Computed values

PET-MAD-S 1.6 (machine-learned potential) run on ideal β-cristobalite GeO₂ (No. 227) finished: bulk elastic modulus = 128 GPa; vs experiment: GeO2 (amorphous): bulk modulus 23.9 GPa
r²SCAN run on fcc Sc finished: DOS near E_F (about ±0.4 eV) = 1.791 states/eV per atom, isotropic shear modulus μ (Hill approximation) = 17.93 GPa, Hill-averaged Young's modulus = 48.28 GPa, energy relative to hcp = 59.62 meV/atom, polycrystalline Poisson's ratio ν (Hill average) = 0.346, polycrystalline longitudinal sound velocity = 5.062 km s⁻¹; vs experiment: Sc (P63/mmc): shear modulus 29.1 GPa (CRC handbook value), Poisson's ratio 0.279 (polycrystal, 295 K), longitudinal speed of sound 5.57 km/s (polycrystal, transducer transit time); Sc (hexagonal, P63/mmc): Young's modulus 74.4 GPa
PET-MAD-S 1.6 (machine-learned potential) run on CdCuS2 (P3m1) finished: heat of formation = -0.48 eV/atom
PBE run on In₄Sn (No. 12), under biaxial strain of +1.5% in the (001) plane, other dimensions fixed finished: ⟨d_NN⟩ = 3.317 Å, minimum first-shell coordination distance d_min of In = 3.316 Å, maximum first-shell bond length around indium = 3.654 Å
optB88-vdW run on RuTiO₄ (No. 65) finished: magnetization M = 0.15 μ_B/atom
PBE run on Lu2Mn3Co4C3 (P6/mmm) finished: V/N = 11.3 Å^3/atom
PBE run on PbCdF₄ (No. 123) finished: lowest optical phonon frequency at Γ (imaginary shown as negative) = 75.22 cm⁻¹, average electronic part of the relative permittivity = 3.158, orientationally averaged refractive index in the long-wavelength limit = 1.777, birefringence Δn (n_e − n_o) = 0.014
PBEsol run on ordered Nb₀.₅Ta₀.₅Si (No. 25), pressurized to 2.5 GPa finished: calculated VBM–CBM gap = 0.00 eV
CHGNet 0.3.0 (machine-learned potential) run on TaNb3Co8 (R3m), -3% biaxial strain in the (0001) plane finished: elastic strain energy = 18.68 meV/atom, mean in-plane stress (negative in compression) = -8.832 GPa
PET-OMat-S (machine-learned potential) run on ordered Ge₁.₅Si₁.₅N₄ (No. 174), -1% [0001] uniaxial strain finished: elastic strain energy = 1.513 meV/atom, applied uniaxial stress (σ > 0 for tension) = -4.202 GPa
r2SCAN+SOC run on YB₃O₆ (No. 72), (100) plane strained biaxially by -1.2% finished: conduction-band effective mass = 0.93 m0
PBEsol run on wurtzite ZnTe (No. 186) finished: density = 5.725 g/cm^3, ⟨d_NN⟩ = 2.628 Å, unit-cell parameter a = 4.282 Å, cell parameter along the c axis = 7.049 Å, mean distance d_avg of the 4 nearest atoms from the Te site = 2.629 Å; vs experiment: a = 4.27, c = 6.99 Å (diffraction); ZnTe (F-43m): density 5.7 g/cm³ (300 K)
GFN1-xTB (tight binding) run on TaWMo₂S₈ (No. 156) (remark: doubtful: it relaxed to a cell whose proportions differ from the given one's by over 8%) finished: V/N = 17.3 Å^3/atom
HSE06 run on Ge₂SbGaS₅ (No. 156) finished: calculated VBM–CBM gap = 0.59 eV
r²SCAN run on TiS (No. 187) (remark: doubtful: it includes the strain energy of another functional's geometry) finished: heat of formation = -1.64 eV/atom; vs experiment: TiS (NiAs type, P63/mmc): formation enthalpy -271.96 kJ/mol (298 K)
MACE-MPA-0 (machine-learned potential) run on Li2TaVN4 (C2/m) finished: isotropic shear modulus μ (Hill approximation) = 80.10 GPa, Hill-averaged Young's modulus = 199.8 GPa, polycrystalline Poisson's ratio ν (Hill average) = 0.247, polycrystalline longitudinal sound velocity = 6.122 km s⁻¹, aggregate shear-wave velocity V_S = 3.550 km s⁻¹, elastic Debye temperature θ_D = 547.0 K